Calculated properties

Task: estimate the HSEsol result for CsLiMnTe2 [I-4m2] (+0.8% biaxial strain in the (001) plane) (remark: not the ground state).
Answer: magnetization M 1.00 μB/atom

Task: estimate the OFR2 result for AuNi5 [P4/mmm].
Answer: magnetization M 0.50 μB/atom

Q: What does PBEsol+SOC give for FeRh4 [I4/m] (remark: not the ground state)?
A: The magnetization M is 0.65 μB/atom.

Task: estimate the r²SCAN result for RuNaO3 [R-3c].
Answer: magnetization M 0.00 μB/atom

Task: estimate the HSE result for MnO [Cmc21] (-1% (001) biaxial strain).
Answer: magnetization M 0.00 μB/atom

Task: estimate the r²SCAN result for Ni2Co2Ru [R-3m].
Answer: magnetization M 1.04 μB/atom

Task: estimate the GGA-PBEsol result for Ni4N [Pm-3m].
Answer: magnetization M 0.28 μB/atom

Task: estimate the GGA-PBEsol result for Mn2CoGa [P4mm] (remark: doubtful).
Answer: magnetization M 0.54 μB/atom
When Mn2CoGa (F-43m) is measured, the saturation moment per atom is 0.5125 μB (polycrystal, 5 K, SQUID VSM magnetisation).